First-principles data

formula  space group  case  method  remark  result  measured
hexagonal Na2CO3  P6_3/mmc, No. 194  -0.5% biaxial strain in the (0001) plane  hybrid DFT (HSE06)  -  calculated lowest direct bandgap 4.977 eV; ΔE vs. the undeformed cell 0.272 meV/atom; mean in-plane stress σ∥ (positive = tensile) -0.667 GPa  -
rhombohedral PbRbCl3  R-3c, No. 167  -  DFT (LDA)  doubtful: it includes the strain energy of another functional's geometry  formation energy per atom -1.60 eV per atom  -
Sr3WO6  C2/m  -  CAM-B3LYP  -  calculated band gap Eg 7.53 eV  -
cubic Y3GeC  Pm-3m, No. 221  -  hybrid DFT (HSE06)  -  average volume per atom 22.1 Å³/atom  -
Fe3Al2Sn  P-3m1  -  DFT (PBEsol)  -  total magnetic moment per atom 0.18 μ_B/atom  -
rhombohedral VZrRuN2  R3m, No. 160  -  DFT (r2SCAN)  -  average volume per atom 12.0 Å³/atom  -
Ba5B3O9F  Cm  -  DFT (r2SCAN)  -  conduction-band effective mass 0.61 mₑ  -
tetragonal UPSe  P4/nmm, No. 129  -  rMS-RPBEl  -  density of states within about 0.2 eV of the Fermi energy 1.838 states/eV per atom; spin polarization near the Fermi level 83.92 %; largest atomic spin magnetic moment 2.086 Bohr magnetons  ordered moment 1.35 μB (for U, 4 K, neutron powder diffraction)
monoclinic HgZnMg2Se4  Cm, No. 8  +2% uniaxial strain along [100], other dimensions held  vdW-DF  -  calculated lowest direct bandgap 1.196 eV  -
orthorhombic AlIn2NAs2  Imm2, No. 44  -  PET-OMat-S (machine-learned potential)  -  average volume per atom 21.9 Å³/atom  -
LiBa4Bi3O12  Im-3m  -1% uniaxial strain along [111]  B3PW91  -  calculated band gap Eg 2.37 eV  -
orthorhombic MnBAsO  Pmc2_1, No. 26  at 3 GPa  PBEsol+U  -  total magnetic moment per atom 0.00 μ_B/atom  -